DFT results

Formula  Symmetry  System  Functional  Remark  Result  lab value
AlB<sub>5</sub>N<sub>6</sub>  #189  +3% [1-100] uniaxial strain  GFN1-xTB (tight binding)  -  volume 10.3 Å³ per atom  -
SiC  #156  -  DFT-PBE  -  lowest optical phonon at the zone centre (negative if imaginary) 182.1 cm⁻¹; mean electronic relative permittivity 7.755  SiC (phase not stated): electronic permittivity = 6.7 (approximate)
MgGeO<sub>3</sub>  #155  biaxially strained by -0.8% in the (11-20) plane  MACE-MPA-0 (machine-learned potential)  -  volume 9.9 Å³ per atom  unstrained MgGeO3 (C2/c): volume = 10.88 Å³/atom (293 K, diffraction)
HfZrMoN<sub>3</sub>  #156  -  DFT-PBEsol  -  volume 11.0 Å³ per atom  -
InGaO<sub>3</sub>  #161  -  HSE06@PBE  -  calculated band gap 3.29 eV  InGaO3 (β-Ga2O3 type, C2/m): band gap = 3.3 eV (approximate)
GaB7N4P4  Pmm2  at 3 GPa  PBE+D3(BJ)  -  longest distance from B to its first shell of neighbours 1.771 Å; change in volume -7.708 %  -
HfSi<sub>2</sub>O<sub>6</sub>  #21  [100], [001] shear strain component = +3.6%  DFT-PBEsol  -  energy relative to the unstrained cell 1.101 meV/atom; shear stress 0.636 GPa  -
Mn<sub>2</sub>FeCo  #47  -  DFT-PBE  doubtful: it includes the strain energy of another functional's geometry  formation energy 0.13 eV per atom  -
HfZr2TiSi4  Pm  +3% biaxial strain in the (001) plane  vdW-DF2  -  volume 18.5 Å³ per atom  -
ZrTi<sub>3</sub>O<sub>8</sub>  #8  under 10 GPa pressure  DFT-PBE  doubtful  mean electron effective mass 2.08 electron masses  -
CuAl  #123  at the lattice parameters of TiAl  PBE+rVV10L  without LO-TO splitting  highest zone-center phonon frequency 142 cm⁻¹  -
Rb<sub>3</sub>K<sub>3</sub>Ag<sub>2</sub>O<sub>2</sub>  #115  -  AM05  -  elastic constant C33 36.41 GPa; elastic constant C44 9.57 GPa  -
cubic perovskite KNbO<sub>3</sub>  -  -  vdW-DF-C09  doubtful: it includes the strain energy of another functional's geometry  formation energy -2.84 eV per atom  KNbO3 (orthorhombic perovskite, Amm2): formation enthalpy = -1336 kJ/mol, or -2.769 eV/atom (powder, 298 K, oxide melt solution calorimetry with thermochemical cycle)
ZrVMo2Si4  Pmm2  -  optB88-vdW  -  density of states within about 0.2 eV of the Fermi level 0.687 states/eV per atom  -
1T-HfS2  P-3m1  +1.6% biaxial strain in the (0001) plane, other dimensions held  PBE+D3(BJ)  -  mean distance to the nearest neighbour 2.549 Å; shortest distance from Hf to its first shell of neighbours 2.549 Å; longest distance from Hf to its first shell of neighbours 2.549 Å  -
CdCl<sub>2</sub>  #166  biaxially strained by -1% in the (0001) plane  PBE+D3(BJ)  -  calculated band gap 3.53 eV  unstrained CdCl2 (R-3m): band gap = 6.4 eV (single crystal, near-normal-incidence reflectance)
Ge<sub>2</sub>SbInTe<sub>5</sub>  #156  biaxially strained by +2.4% in the (0001) plane  r²SCAN+rVV10  -  volume 30.0 Å³ per atom  -
CoSi  Fm-3m  -  DFT-PBE  -  formation energy 0.19 eV per atom  CoSi (P213): formation enthalpy = -100 kJ/mol (298 K)
MgGeN<sub>2</sub>  #156  biaxially strained by +3% in the (0001) plane  RPBE  -  volume 13.5 Å³ per atom  -
NiBrI  #160  biaxially strained by +3% in the (0001) plane  rev-vdW-DF2  -  net magnetic moment 0.00 μB per atom  -
SrCaSn2O6  P4/mmm  -  DFT-PBEsol  doubtful  hole mass (harmonic mean over directions) 0.985 m_e  -
full-Heusler MoCo<sub>2</sub>Ge  -  -  vdW-DF-cx  -  net magnetic moment 0.46 μB per atom  -
C15 ScAl2  Fd-3m  +1.5% biaxial strain in the (001) plane  DFT (r2SCAN)  -  lowest optical phonon at the zone centre (negative if imaginary) 166.5 cm⁻¹  -
Sc<sub>4</sub>TiN<sub>4</sub>P  #8  biaxially strained by -3% in the (100) plane  MACE-MPA-0 (machine-learned potential)  -  volume 11.8 Å³ per atom  -
InGa2ScN4  P-42m  -1% uniaxial strain along [100]  DFT-PBEsol  -  volume 13.0 Å³ per atom  -
Co<sub>15</sub>Al<sub>4</sub>  #123  biaxially strained by -3% in the (001) plane  DFT-PBEsol  -  strain normal to the (001) plane 5.388 %  -
Nb3Mn3YGe6  P6mm  -  MACE-MPA-0 (machine-learned potential)  -  lowest optical phonon at the zone centre (negative if imaginary) 55.10 cm⁻¹  -
GaTe  #194  at the lattice parameters of GaSe  rSCAN  -  density of states within about 0.2 eV of the Fermi level 0.024 states/eV per atom  -
Ti2VWSi8  C222  -  DFT (r2SCAN)  -  density 5.723 g/cm³; mean distance to the nearest neighbour 2.491 Å; lattice constant a 8.159 Å; lattice constant b 8.475 Å; lattice constant c 4.659 Å; mean distance from the W site to its 10 nearest neighbours 2.661 Å  -
InGa2BSb4  P3m1  -  MACE-MPA-0 (machine-learned potential)  without LO-TO splitting  highest zone-center phonon frequency 460 cm⁻¹  -
HfZr2SnO8  P-4m2  -  DFT-PBEsol  -  formation energy -3.09 eV per atom  -
Ta<sub>2</sub>VW<sub>3</sub>  #65  -  DFT (r2SCAN)  doubtful: it includes the strain energy of another functional's geometry  formation energy -0.04 eV per atom  -